Calculated properties

| formula | symmetry | system | observed | functional | remark | result |
|---|---|---|---|---|---|---|
| trigonal Co8NbTiW2 | P3m1, No. 156 | - | - | SevenNet-l3i5 (machine-learned potential) | - | elastic stiffness c44 54.85 GPa |
| cubic Al4CuMgO8 | F-43m, No. 216 | - | - | PBEsol | - | largest single-site spin moment (m_max) 0.598 μB |
| hexagonal MoSeTe | P6_3mc, No. 186 | - | - | rev-vdW-DF2 | - | elastic stiffness c13 12.55 GPa; elastic stiffness c33 49.96 GPa; elastic stiffness c44 15.08 GPa; ν_VRH 0.227 |
| orthorhombic Ge2HfO8Zr | Amm2, No. 38 | - | - | PBEsol | - | density ρ 7.157 g/cm³; mean NN distance 1.945 Å; unit-cell edge length a 3.442 Å; cell parameter along the b axis 6.829 Å; lattice parameter c 10.72 Å; avg. NN distance at the Ge site (4 neighbors) 1.917 Å |
| orthorhombic Al4Ge3SiY4 | Amm2, No. 38 | (001) plane strained biaxially by +2% | - | PET-MAD-S 1.6 (machine-learned potential) | - | volume per atom 20.7 Å^3/atom |
| rhombohedral AlGa2LuS6 | R3, No. 146 | - | - | PBEsol | - | conduction-band effective mass 0.22 m_0 |
| zinc-blende CTa | - | - | CTa (Fm-3m): volume 11.04 Å³/atom (diffraction) | r2SCAN+rVV10 | - | volume per atom 13.9 Å^3/atom |
| cubic InO6Sr2V | Fm-3m, No. 225 | in the Sr2InTaO6 lattice | - | mBJ | - | theoretical VBM–CBM gap 2.39 eV |
| hcp Pd | P63/mmc | -1% biaxial strain in the (10-10) plane | - | r2SCAN | without LO-TO splitting | highest Γ-point phonon frequency 220 cm⁻¹ |
| FeCo2Pt2 | I4/mmm | - | - | MACE-MPA-0 (machine-learned potential) | - | modulus of rigidity (Hill average) 65.18 GPa; aggregate Young's modulus Y (VRH) 177.2 GPa; elastic stiffness c11 316.1 GPa; elastic stiffness c12 127.6 GPa; elastic stiffness c13 197.4 GPa; elastic stiffness c33 221.1 GPa |
| orthorhombic Al4Co3Cu2Ti3 | C222, No. 21 | - | - | PBEsol | - | theoretical VBM–CBM gap 0.00 eV |
| hexagonal GaN | - | - | - | GFN1-xTB (tight binding) | - | min. optical phonon freq. at Γ (imag. as negative) 97.22 cm⁻¹ |